{"formula": "AlB2-type chromium diboride", "sg": "P6/mmm, no. 191", "xc": "PBEsol", "ρ [g cm⁻³]": 5.521, "mean nearest-neighbour distance [angstrom]": 1.888, "mean separation ⟨d⟩ between chromium and its 12 closest neighbors [angstrom]": 2.247, "measured": "density 5.22 g/cm³ (pycnometry)"}
{"formula": "(010) MgMnS₂ surface", "sg": "Cm, no. 8", "case": "3.6 Å slab", "xc": "HSE06", "remark": "not the ground state", "ionization energy [eV]": 5.5}
{"formula": "bridgmanite (magnesium metasilicate)", "sg": "Pnma, no. 62", "xc": "LDA", "unit cell dimension a [angstrom]": 4.909, "b [angstrom]": 6.863, "cell length c [angstrom]": 4.748, "measured": "a = 4.929, b = 6.897, c = 4.775 Å (diffraction, on the paper's own axes)"}
{"formula": "CuRh₂Se₄", "sg": "I4₁/amd, no. 141", "case": "neutral rhodium monovacancy, 28-atom supercell, referenced to the pure elements", "xc": "PBEsol", "E_form [eV]": 2.2}
{"formula": "Rh3Al", "sg": "P63/mmc", "xc": "r2SCAN", "average volume per atom [Å³ per atom]": 14}
{"formula": "B20 PtAl", "sg": "P2₁3, no. 198", "case": "lead-on-aluminum substitution, 1 in every 16 substituted", "xc": "PBEsol", "N(E) within ~0.4 eV of E_F [states/eV per atom]": 0.135}
{"formula": "ordered NbAs₀.₅P₀.₅", "sg": "Imm2, no. 44", "xc": "optB88-vdW", "average volume per atom [Å³ per atom]": 17}
{"formula": "ordered Nb₀.₂₅Ta₀.₇₅Se₂", "sg": "C2/m, no. 12", "xc": "HSE06", "calculated E_gap [eV]": 0.0}